First-principles data

## tin monoselenide (SnSe), two-dimensional (2D) nanosheet, -2% biaxial strain in its plane
DFT (PBEsol) results
energy relative to the unstrained cell: 10.11 meV/atom
mean in-plane stress, positive in tension: -1.864 N/m
hole mass (harmonic mean over directions): 0.074 m_e

## ordered Al0.5Ga0.5P (No. 156), +1% biaxial strain in the (0001) plane
GFN1-xTB (tight binding) results
volume: 22.3 Å³/atom

## ordered W0.5Mo0.5Se2 (No. 187), at 4 GPa
GW (G₀W₀@PBE) results
calculated smallest direct gap: 1.819 eV
observed: W0.5Mo0.5Se2 (alloy, P63/mmc) at ambient pressure: smallest direct gap = 1.56 eV (optical absorption at room temperature)

## ordered GaSe0.5S0.5 (No. 186), -1.5% biaxial strain in the (0001) plane
BLYP+D3(BJ) results
hole mass (harmonic mean over directions): 0.267 m_e
energy relative to the unstrained cell: 3.659 meV/atom
mean in-plane stress, positive in tension: -1.856 GPa